Computed values

Within DFT (PBE), K2NiF4 (I4/mmm) (+3% shear strain between [100] and [001]) is found to have a magnetic moment per atom of 0.00 μ_B/atom.

Within DFT-LDA, TiCo2Mn (Fm-3m) is found to have a magnetic moment per atom of 1.17 μ_B/atom.

Ag5BiMnO6 (P-31c) was studied in r2SCAN meta-GGA, where its magnetic moment per atom equals 0.00 μ_B/atom.

RbKRhF6 (F-43m) (-1.5% uniaxial strain along [001]) was studied in DFT (PBEsol), where its magnetic moment per atom equals 0.11 μ_B/atom.

Within DFT (PBEsol), Fe3CoNi2 (P4/mmm) ((001) in-plane biaxial strain of -1%) is found to have a magnetic moment per atom of 1.76 μ_B/atom.

Mn2SbCd (P-6m2) was studied in DFT (PBEsol), where its magnetic moment per atom equals 1.82 μ_B/atom.

MnCoOS (Cm) (uniaxial strain ε = -1% along [010]) was studied in PBE+D2, where its magnetic moment per atom equals 0.00 μ_B/atom.

Within optB88-vdW, VWMo2S8 (P-6m2) (using the TaWMo2S8 cell parameters) is found to have a magnetic moment per atom of 0.06 μ_B/atom.

LiCrC2O6 (R32) was studied in DFT-LDA, where its magnetic moment per atom equals 0.30 μ_B/atom.

Within DFT-LDA, Mn2FeSi (Fm-3m) (remark: not the ground state) is found to have a magnetic moment per atom of 0.54 μ_B/atom.

Li12Mn4SO11 (Amm2) ((010) in-plane biaxial strain of +2%) was studied in DFT (PBEsol) (remark: not the ground state; doubtful: the k-mesh, or the interpolation on it, may be too coarse), where its magnetic moment per atom equals 0.56 μ_B/atom.

Within TPSS, Li3Ni4NbO8 (C2/m) (ferromagnetically ordered) is found to have a magnetic moment per atom of 0.50 μ_B/atom.

Within PBE+D3(BJ), VSnS4 (P3m1) is found to have a magnetic moment per atom of 0.17 μ_B/atom.

CuNi (P-6m2) (using the PdNi cell parameters) was studied in LDA (VWN) (remark: doubtful), where its magnetic moment per atom equals 0.04 μ_B/atom.

Within DFT (PBE), CuNiF4 (Cmmm) (uniaxial strain ε = +3% along [100]) (remark: doubtful) is found to have a magnetic moment per atom of 0.17 μ_B/atom.

FePtNi6 (P4/mmm) was studied in DFT (PBE), where its magnetic moment per atom equals 0.86 μ_B/atom.

Within DFT (PBEsol), HfNb2VO8 (Cmmm) (uniaxial strain ε = +1.6% along [001]) is found to have a magnetic moment per atom of 0.24 μ_B/atom.

Within r2SCAN meta-GGA, β-FeB (Pnma) ((001) in-plane biaxial strain of +1.6%) is found to have a magnetic moment per atom of 0.93 μ_B/atom. Experiment gives unstrained FeB (Pnma) a saturation moment per atom of 0.56 μB (extrapolated to 0 K).

Within r2SCAN meta-GGA, LiLa2FeO6 (R-3) ((0001) in-plane biaxial strain of +2.4%, no out-of-plane cell relaxation) is found to have a magnetic moment per atom of 0.30 μ_B/atom.

Mo4InSe8 (F-43m) was studied in DFT (PBEsol), where its magnetic moment per atom equals 0.07 μ_B/atom.

Within DFT (PBE), Lu4CoGe12 (Im-3m) is found to have a magnetic moment per atom of 0.07 μ_B/atom.

CdTiH3F3 (Pmmm) was studied in rev-vdW-DF2, where its magnetic moment per atom equals 0.05 μ_B/atom.

SbVS4 (P-6m2) (ferromagnetically ordered) was studied in PBE+D3(BJ), where its magnetic moment per atom equals 0.14 μ_B/atom.

VMoO5 (P4/n) ((001) in-plane biaxial strain of +1.2%) was studied in HSE06 hybrid DFT, where its magnetic moment per atom equals 0.14 μ_B/atom.

Within AM05, MnFe2Pd9 (P4/mmm) is found to have a magnetic moment per atom of 1.13 μ_B/atom.

Within WC, CoCu (P6_3/mmc) is found to have a magnetic moment per atom of 0.78 μ_B/atom.

MnZnTe2 (P-4m2) ((001) in-plane biaxial strain of +1.5%, no out-of-plane cell relaxation) was studied in DFT (PBEsol), where its magnetic moment per atom equals 0.00 μ_B/atom.

Ni (Fm-3m) was studied in DFT-LDA, where its magnetic moment per atom equals 0.58 μ_B/atom. In experiments on it, the saturation moment per atom is 0.606 μB (fcc, 0 K).

L10 FePd (ferromagnetically ordered) was studied in DFT (PBEsol), where its magnetic moment per atom equals 1.61 μ_B/atom. Experiment gives FePd (alloy, Fm-3m) a saturation moment per atom of 1.685 μB (magnetic induction).

FeMn2SnO6 (R3) was studied in AM05 (remark: not the ground state), where its magnetic moment per atom equals 1.20 μ_B/atom.

LaFeO3 (Imma) (under 3 GPa pressure) was studied in DFT-LDA, where its magnetic moment per atom equals 0.62 μ_B/atom. Experiment gives LaFeO3 (orthorhombic perovskite, Pnma) at ambient pressure a saturation moment per atom of 0.0088 μB (single crystal, in a saturating field, weak ferromagnetic moment of canted antiferromagnet).

MnCoNi2 (Pmmm) (-0.8% uniaxial strain along [100]) was studied in DFT (PBEsol), where its magnetic moment per atom equals 0.00 μ_B/atom.